| compound | space group | functional | mean atomic volume [Å³/atom] | measured |
|---|---|---|---|---|
| Y2TiSnO7 | Imma | r2SCAN+rVV10 | 12.2 | - |
| AgNiCo3O8 | R-3m, #166 | DFT-r2SCAN | 11.4 | - |
| LiScSe2 | R-3m | r2SCAN+rVV10 | 20.3 | - |
| EuIr2Si2 | I4/mmm, #139 | DFT-r2SCAN | 17.1 | volume 16.78 Å³/atom (diffraction) |